tetragonal strontium molybdate(VI), (001)-plane biaxial strain: +1.5% / GGA-PBEsol / volume: 14.6 Å³ per atom [lab value: unstrained SrMoO4 (I41/a): volume = 14.55 Å³/atom (diffraction)]
ordered SrNiRuSi$_{1.5}$Ge$_{0.5}$ [No. 5], (001)-plane biaxial strain: +1.5% / GGA-PBEsol / volume: 17.5 Å³ per atom
TiGaB [No. 187] / PET-OMat-S (machine-learned potential) / volume: 12.4 Å³ per atom
Ti$_{2}$Ag [No. 139], uniaxial [001] strain of -0.5% / EAM (force field) / volume: 17.9 Å³ per atom